Computed values

We ran DFT (r2SCAN) on Eu₂H₃Br (space group P3̄m1, No. 164) and found that its volume is 16.8 Å³/atom.

When Cs₂Hf₄O₉ (space group C2/m, No. 12) is calculated with r2SCANh, the volume is 17.2 Å³/atom.

When Ru₂SiP (space group Pmn2₁, No. 31) is calculated with DFT (r2SCAN), the volume is 13.3 Å³/atom.

Experiment gives ZrI2 (P21/m) a volume of 31.61 Å³/atom (diffraction). We ran r2SCAN+rVV10 on zirconium(II) iodide (space group R3̄, No. 148) and found that its volume is 34.1 Å³/atom.

When Sc₃Te₄ (space group R3m, No. 160) is calculated with r2SCAN+rVV10, the volume is 28.7 Å³/atom.

We ran DFT-PBE on Ta₃Nb₂WSi₂ (space group C2, No. 5) and found that its volume is 16.8 Å³/atom.

We ran DFT (r2SCAN) on TaBS4 (space group I41/a) and found that its volume is 15.7 Å³/atom.

When Li₅Mn₃F₁₂ (space group P1, No. 1) is calculated with r2SCAN+U, the volume is 10.7 Å³/atom.

Experimentally, PdSb (P63/mmc) has a volume of 20.10 Å³/atom (diffraction). When sudburyite (PdSb) (space group P63/mmc) is calculated with DFT-PBE, the volume is 21.1 Å³/atom.

We ran DFT (r2SCAN) on Cm3Pd2Ga5Al4 (space group Amm2) and found that its volume is 18.9 Å³/atom.

Experiment gives TiS3 (P21/m) a volume of 18.12 Å³/atom (293 K, diffraction). When TiS3 (space group P21/m) is calculated with vdW-DF-cx, the volume is 18.0 Å³/atom.

We ran DFT (r2SCAN) on Cs₂CoVCl₆ (space group Pmma, No. 51) and found that its volume is 27.5 Å³/atom.

When Ca₂AuBi (space group Fm3̄m, No. 225) is calculated with DFT (r2SCAN), the volume is 27.2 Å³/atom.

In the lab, ZrCl3 (C2/m) shows a volume of 40.84 Å³/atom (diffraction). When zirconium(III) chloride (space group Immm, No. 71) is calculated with r2SCAN+rVV10, the volume is 24.3 Å³/atom.

We ran DFT (r2SCAN) on Ba₅Pt₂Bi (space group I4/mcm, No. 140) and found that its volume is 37.4 Å³/atom.

When sodium lanthanum titanate (space group R32, No. 155) is calculated with hybrid DFT (HSE06), the volume is 11.4 Å³/atom.